At the DFT (r2SCAN) level, tetragonal HfPd6SnH in P4mm, No. 99 (NM calculation) shows a cell volume per atom of 14.5 Å³/atom.

At the DFT (r2SCAN) level, tetragonal Zr2Nb2Si4Sb2SeS in P4mm, No. 99 shows a crystallographic density Dx of 6.39 g/cm3, an energy relative to competing phases of 19 meV/atom, a cohesive energy of 5.31 eV atom⁻¹ and an electronic density of states at the Fermi level N(EF) of 0.16 per eV per atom.

According to DFT (r2SCAN), rhombohedral Sc4Hf3O12 in R3, No. 146 has a crystallographic density Dx of 6.88 g/cm3, an energy relative to competing phases of 14 meV/atom and a cohesive energy of 7.46 eV atom⁻¹.

At the hybrid DFT (HSE06) level, cubic Ba2SrUO6 in Fm-3m, No. 225 shows a cell volume per atom of 17.6 Å³/atom.

Experiment gives FeSi (P213) a band gap of 0.06 eV (electrical transport). According to hybrid DFT (HSE06), FeSi in Pm-3m has a calculated band gap of 0.00 eV.

At the hybrid DFT (HSE06) level, orthorhombic MgBe2Te3 in Cmc21, No. 36 shows a calculated band gap of 3.15 eV.

According to DFT (r2SCAN), orthorhombic V3Be2Si (021) in Cmcm, No. 63 has a surface energy per unit area of 3.03 J/m².

According to DFT (r2SCAN), Cr7Se12 in C2/m has a bulk modulus B of 45 GPa.

At the DFT (r2SCAN) level, orthorhombic GdMgAlO4 in Pnma, No. 62 (remark: the magnetic order is undecided) shows a net spin moment of 0.00 μB/atom.

At the hybrid DFT (HSE06) level, monoclinic Ag2In2TeSe3 in C2, No. 5 shows a calculated minimum direct energy gap of 0.92 eV and a bandgap calculated with spin–orbit coupling (SOC) of 0.81 eV.

According to DFT (r2SCAN), tetragonal Ir7PtBe2Ga6 in P4mm, No. 99 has a net spin moment of 0.00 μB/atom.

According to hybrid DFT (HSE06), monoclinic KBa7Bi2SbTe3 in P21/m, No. 11 has a calculated minimum direct energy gap of 1.61 eV and a bandgap calculated with spin–orbit coupling (SOC) of 1.30 eV.

According to DFT (r2SCAN), orthorhombic B2AsP in Pca21, No. 29 has a cell volume per atom of 12.6 Å³/atom.

According to DFT (r2SCAN), rhombohedral RhZr2Te6 in R-3m, No. 166 has a net spin moment of 0.00 μB/atom.

According to r2SCAN+rVV10, orthorhombic CdSiP2 (100) in Pna21, No. 33 has a surface energy per unit area of 0.85 J/m².

At the DFT (r2SCAN) level, tetragonal WSi2O7 in P4bm, No. 100 shows a crystallographic density Dx of 3.89 g/cm3, an energy relative to competing phases of 42 meV/atom and a cohesive energy of 6.41 eV atom⁻¹.

According to hybrid DFT (HSE06), Si6Se in Pmma has a calculated minimum direct energy gap of 0.17 eV and a bandgap calculated with spin–orbit coupling (SOC) of 0.17 eV.

At the DFT (r2SCAN) level, monoclinic Ti2VC3 in C2/m, No. 12 shows a cell volume per atom of 9.7 Å³/atom.

According to DFT (r2SCAN), FeB-type MnB (210) has a surface energy per unit area of 2.48 J/m².

According to DFT (r2SCAN), tetragonal Ta2OsIr4Pd in P4/mmm, No. 123 has a ΔHf of -0.58 eV atom⁻¹.

According to DFT (r2SCAN), CoN in P42/mmc has a net spin moment of 1.00 μB/atom.

At the DFT (r2SCAN) level, trigonal Ir2CuB2 (0001) in P-3m1, No. 164 (slab: large) shows a *CO adsorption energy ΔE from r2SCAN of -2.30 eV.

According to DFT (r2SCAN), cubic Sc4Cu3Ag (110) in Im-3m, No. 229 has a surface energy per unit area of 1.36 J/m².

According to DFT-PBEsol, Ba3BeO3(O2) in P21 has a net spin moment of 0.00 μB/atom.